| Formula | Symmetry | Case | Method | Mean atomic volume [Å3/atom] | measured |
|---|---|---|---|---|---|
| Cs2 Mn1 S4 | Iba2 | - | r²SCAN | 31 | - |
| ellisite (Tl<sub>3</sub>AsS<sub>3</sub>) | R3m | - | GGA-PBE | 29 | volume 26.41 Å³/atom (diffraction) |
| BaSrAlVO6 | F-43m | - | r²SCAN | 11 | - |
| Al2 B2 Ba1 O7 | Pmn2<sub>1</sub> | - | HSE | 11 | - |
| Ni4 Si1 U1 | Cmmm | no spin | r²SCAN | 13 | - |
| Br6 Cu1 Rb2 Rh1 | Fm-3m | - | r2SCAN+rVV10 | 27 | - |
| Fe1 Ge1 Li1 Mn1 | F-43m | - | GGA-PBE | 12 | - |
| sodium tetrafluoroaurate | P4/mcc | - | r²SCAN | 14 | NaAuF4 (I4/mcm): volume 13.90 Å³/atom (diffraction) |